Calculations on a neutral Tl monovacancy in AgTl3Te2 [No. 14] (under thallium-rich conditions) with r2SCAN+rVV10 yield a ΔE_f of 1.04 eV.

Calculations on ScPtCd [P-62m] with r2SCAN meta-GGA yield a bulk modulus of 112 GPa.

Calculations on AlGa2InO6 [No. 33] with HSE06 hybrid DFT yield a volume of 10.8 Å3/atom.

Calculations on the (20-1) surface of Cu2P7 [C2/m] with r2SCAN meta-GGA yield an E_surf of 0.63 J/m2.

Calculations on Sn2Hg3Ag4Se9 [No. 1] with HSE06+D3 yield a magnetic moment of 0.00 μB per atom.

With r2SCAN meta-GGA, we obtain for a neutral C monovacancy in VNb2C2 [No. 12] a change in total supercell magnetisation on introducing a vacancy of 0.00 Bohr magnetons.

With r2SCAN with independent particles and HSE06's gap, at 589 nm, we obtain for perovskite cadmium metastannate (gap: HSE06, wavelength: 589, thickness: 500) a refractive index n at 589 nm (below the direct band gap) of 2.10 and a birefringence Δn at 589 nm for a photon energy below the direct gap of 0.005.

Calculations on pseudowollastonite-type strontium metasilicate with r2SCAN, intrinsic part, bands filled at 300 K yield a spin-Hall conductivity (SHC) at the r²SCAN level of 1 ħ/e S/cm and an unconventional spin Hall conductivity (r²SCAN, spin polarisation along the spin flow) of 0 ħ/e S/cm.

Calculations on CdCu2SiSe4 [No. 31] with the study of doping limits (r2SCAN+rVV10, against HSE06's band edges) yield an n-type doping limit below the conduction band minimum of 0.793 eV and a p-type pinning level E_pin − E_VBM of 0.05 eV.

Calculations on the (110) facet of Zr3SiO8 [No. 121] with r2SCAN meta-GGA yield an E_surf of 1.48 J/m2.

With r2SCAN+rVV10, we obtain for Sn2K2Se3 [No. 199] a bulk modulus of 10 GPa.

With r2SCAN meta-GGA, we obtain for NiAs-type platinum monobismuthide a heat of formation of -0.28 eV per atom.

Calculations on the (211) surface of ZnInAlSe4 [I-4] with r2SCAN+rVV10 yield an E_surf of 0.70 J/m2.

Calculations on aluminium arsenite [No. 148] (scheme: MBD-FI, parts: layers) with HSE06+TS (on r2SCAN+D4's structures) yield an interlayer binding energy at the HSE06+TS level of 21.33 meV/Å².

Calculations on a neutral Sb monovacancy in Rh6SrSb4 [No. 187] with r2SCAN meta-GGA yield a change in total supercell magnetisation on introducing a vacancy of 0.00 Bohr magnetons.

Calculations on ZnAlAsS [Pmm2] with r2SCAN, averaged at 300 K, over all directions yield a ⟨m_h*⟩ of 0.41 m_0.

Calculations on Ni2CaSiP [No. 129] with r2SCAN meta-GGA yield a magnetic moment of 0.00 μB per atom.

With r2SCAN meta-GGA, we obtain for BiGdSrBaO6 [No. 2] a bulk modulus of 125 GPa.

Calculations on Ni2TbGe2 [No. 139] with r2SCAN meta-GGA yield a heat of formation of -0.73 eV per atom.

With r2SCAN meta-GGA, we obtain for beta′-Mg9Si5 a ρ of 2.20 g/cm3, an E_compound − E_competing phases of 70 meV per atom and a cohesive energy (E_coh) of 2.89 eV per atom.

Calculations on the (110) surface of Sr23Hf4VO32 [Cmmm] with r2SCAN meta-GGA (remark: may be polar) yield an E_surf of 0.65 J/m2.

With r2SCAN meta-GGA, we obtain for AlHf3B8 [No. 191] a shear modulus of 210 GPa and a Young's modulus E of 489 GPa.

With r2SCAN meta-GGA, we obtain for zircon-type CrTmO4 a ρ of 6.24 g/cm3 and an E_compound − E_competing phases of -16 meV per atom.

Calculations on Rh3Te2 [No. 63] with r2SCAN+rVV10 yield a bulk modulus of 169 GPa.

With r2SCAN meta-GGA, we obtain for Pt3Mn [No. 139] a bulk modulus of 219 GPa.

Calculations on NiYSb [No. 216] with r2SCANh yield a calculated band gap of 0.68 eV.

Calculations on Sc4PdZn3 [P4/mmm] with r2SCAN meta-GGA yield a ρ of 5.46 g/cm3, an E_compound − E_competing phases of 0 meV per atom, a cohesive energy (E_coh) of 3.61 eV per atom and a D(E_F) of 0.70 per eV per atom.

Calculations on S at an interstitial site in 211 MAX phase AlZr2C with r2SCAN meta-GGA (remark: with one Al atom pushed out of its site) yield a volume occupied by a single inserted S atom of -3.5 Å^3.

With G0W0@r2SCAN (with r2SCAN's spin-orbit coupling added), we obtain for Sn4TeS3 [No. 6] a calculated spin-orbit-corrected G0W0 minimum direct gap of 1.19 eV and a calculated E_g,dir − E_g (G0W0+SOC) of 0.30 eV.

With an optimally tuned hybrid with spin-orbit coupling, we obtain for InBa2O3F [No. 129] a calculated band gap of 4.37 eV. In experiments on InBa2O3F (P4/nmm), the band gap is 4.28 eV (powder, diffuse reflectance).

Calculations on orthorhombic LaYO3 [Pnma] with PBEsol ΔSCF, scaled to measurement yield a predicted lowest Ce³⁺ 4f → 5d excitation energy of 3.81 eV.

With r2SCAN meta-GGA, we obtain for InPdBa [No. 57] a volume of 27.9 Å3/atom.